Simulation summary

compound; symmetry; case; experimental value; method; remark; result
SrNiF4; -; slab cut parallel to the (010) plane, ~7 Å thick, indexed on the ordered crystal's axes, outermost F replaced by H; -; GGA-PBEsol; -; "out-of-plane distance between the outermost atoms 5.514 Å; substituent–host NN distance in the slab 1.560 Å"
MoNi5; P-62m; (10-10) face, d_slab = 11.3 Å; -; DFT-LDA; -; calculated Eg 0.00 eV
CrPd14Te; P4/mmm; neutral Pd vacancy (site 4 of 5), 32-atom cell, from the pure elements; -; MACE-MPA-0 (machine-learned potential); -; formation energy 0.75 eV
Pb7S2Te5; P-1; Ge-for-Pb substitution (next to 3 S and 3 Te), sublattice concentration 1/14; -; r²SCAN; doubtful: the cells may differ in a second way, such as a distortion that only some of them made, so their differences needn't come from the stated change; "cell length a 4.541 Å; lattice constant b 10.06 Å; cell length c 11.01 Å; average of the 6 shortest interatomic distances from the doping site 3.078 Å; ΔV_atom/V_atom 0.409 %"
BaFeRhAs2; I-4m2; (100) surface, 4.0 Å film; -; HSE12; -; largest atomic spin magnetic moment 3.286 μ_B
Ba4MnTaO8; Cmmm; neutral Ba vacancy (site 1 of 2), periodic cell with 28 atoms; -; r²SCAN; -; "average nearest-neighbor outward relaxation at the defect site 0.115 Å; max. displacement of host atoms 0.215 Å"
GaSe (gallium(II) selenide); P-6m2; Na-for-Ga substitution (site 1 of 2), sublattice concentration 1/16; undoped GaSe (P-6m2): band gap = 2.03 eV (300 K, quoted from Bube 1960); GGA-PBEsol; -; "calculated largest Eg near the Fermi energy 0.301 eV; calculated energy gap between occupied and unoccupied states 0.301 eV"
hexagonal triuranium octaoxide; -; Hf-for-U substitution, doped with 16.7% hafnium; -; LDA+U; -; "total spin moment per cell 2 μ_B; largest atomic spin magnetic moment 0.819 μ_B"
Ti3GaO; Cmcm; -; -; GGA-PBEsol; -; density of states N(E) averaged over approximately EF ± 0.4 eV 0.658 states/eV per atom
Co5Ga4Al; P4/mmm; (101) face, d_slab = 5.6 Å; -; r²SCAN; doubtful; E_vac − EF 4.24 eV
ScZrRh2; Fm-3m; (110) face, d_slab = 4.6 Å; -; r²SCAN; -; surface energy per unit area 1.53 J/m^2
BaCaHf2O6; Imm2; Cl-for-O substitution (site 2 of 3), sublattice concentration 1/18; -; DFT-LDA; doubtful: it includes the strain energy of another functional's geometry; substitution energy 4.94 eV
Pt2GeSi; Pmc21; (010) surface, 12.0 Å film; -; r²SCAN; -; E_vac − EF 4.66 eV
ZrAuAl2; P4/mmm; Pt-for-Au substitution, sublattice concentration 1/8; -; optB86b-vdW; doubtful: it includes the strain energy of another functional's geometry; substitution energy -0.84 eV
ZrNbMn4; P-3m1; -; -; HSE; doubtful: the cells may be in different spin or electronic states, so their differences needn't come from the stated change; cell volume per atom 17.2 Å^3/atom
CsHgInCl6; P312; (11-20) face, d_slab = 6.8 Å; -; GGA-PBEsol; -; surface energy per unit area 0.08 J/m^2
GeSi13C2; Cm; -; -; HISS; -; density of states N(E) averaged over approximately EF ± 0.4 eV 0.025 states/eV per atom
La9Ru4In5; I4/mmm; Zn-for-In substitution (8-fold site), sublattice concentration 1/10; -; GGA-PBEsol; -; substitution energy 0.72 eV
pyrochlore manganese pyroantimonate; -; -; -; r²SCAN; not the ground state; "density of states N(E) averaged over approximately EF ± 0.4 eV 0.133 states/eV per atom; spin polarization near EF 96.49 %; largest atomic spin magnetic moment 4.598 μ_B"
ScCuSSe; C2/m; (100) face, d_slab = 6.2 Å; -; r²SCAN+D3(BJ); -; surface energy per unit area 0.57 J/m^2
RbNaPtC6N6; P312; -; -; SevenNet-l3i5+D3(BJ) (machine-learned potential); -; formation energy from the elements -0.01 eV per atom
TlCuF3; I4/mcm; neutral Tl vacancy, periodic cell with 30 atoms; -; PBEsol+DMFT; -; "largest paramagnetic-state d-shell local moment at long times 0.954 μ_B; max. d-shell μ_inst 0.980 μ_B"
HfZr5AlSb2; Amm2; -; -; PET-OMAD-S (machine-learned potential); -; cell volume per atom 21.5 Å^3/atom
Mg4CdTe5; Cm; neutral Mg vacancy (site 4 of 4), 30-atom cell, from the pure elements; -; SOGGA; -; formation energy 3.75 eV